First-principles data

| crystal | space group | case | method | result | measured |
|---|---|---|---|---|---|
| Pd1 Pt5 Ta4 | P4/mmm | - | DFT-HSE06 | density of states N(E) averaged over approximately E_F ± 0.2 eV 0.474 states/eV per atom | - |
| Fe1 Pd2 Pt1 | P3m1 | ↑↑↓↓ spin order | MS-B86bl | net magnetic moment μ 0.00 μ_B/atom | - |
| Nb1 S8 W2 | P-3m1 | - | HSE06+D3(BJ) | density of states N(E) averaged over approximately E_F ± 0.4 eV 0.246 states/eV per atom | - |
| Cs2TeI6 | Fm-3m | - | DFT-HSE06 | computed energy band gap 1.93 eV | optical gap = 1.5 eV (powder, 300 K, UV-visible absorption onset) |
| Al4 Lu1 Nb2 | I4/mmm | - | HSEsol | single-crystal elastic constant C33 256.8 GPa; single-crystal elastic constant C44 90.09 GPa; VRH Poisson's ratio 0.215; longitudinal sound speed in the polycrystalline material 6.333 km s⁻¹; transverse wave speed c_T in a polycrystalline solid 3.817 km s⁻¹; elastic Debye temperature θ_D 481.0 K | - |
| Co7 Cu1 N2 | P4/mmm | - | DFT-r2SCAN | volume per atom 10.2 Å³/atom | - |
| As2 S2 Se1 | R-3m | - | PET-OMat-S+D3(BJ) (machine-learned potential) | min. optical phonon freq. at Γ (imag. as negative) -44.02 cm-1 | - |
| Pt3 S3 Se7 Ti2 | P3m1 | under 1 GPa pressure | rev-vdW-DF2 | density of states N(E) averaged over approximately E_F ± 0.4 eV 0.332 states/eV per atom | - |